Computed values

Within r2SCANh, ZrRhSb (space group P63/mmc) is found to have an average volume per atom of 18.5 Å³/atom. SrMnN2 (space group Pbca) was studied in r²SCAN, where its average volume per atom equals 14.3 Å³/atom. Mo2Ga2C (space group P63/mmc) was studied in r²SCAN, where its average volume per atom equals 14.4 Å³/atom. Within r²SCAN, Ca3LaCr2Ti2O12 (space group Pm) is found to have an average volume per atom of 11.2 Å³/atom. Ba6Ga5N (space group R-3c) was studied in r²SCAN, where its average volume per atom equals 31.5 Å³/atom. Within r2SCAN+rVV10, LiGaSnSe4 (space group I-4) is found to have an average volume per atom of 25.9 Å³/atom. Within r2SCAN+rVV10, PdSeS (space group P212121) is found to have an average volume per atom of 20.6 Å³/atom. Al2AsP (space group I-42d) was studied in r2SCAN+rVV10, where its average volume per atom equals 21.5 Å³/atom. Within rev-vdW-DF2, Bi3Se4 (space group R-3m) is found to have an average volume per atom of 29.1 Å³/atom. Measurements on Bi3Se4 (R-3m) find a volume of 29.67 Å³/atom (diffraction). ScCoGa4 (space group Cmcm) was studied in r²SCAN, where its average volume per atom equals 15.7 Å³/atom. Within r²SCAN, Cu2GeTe2Se (space group Cc) is found to have an average volume per atom of 25.2 Å³/atom. CuMg2IrO6 (space group P21/c) was studied in r2SCAN+U, where its average volume per atom equals 10.4 Å³/atom.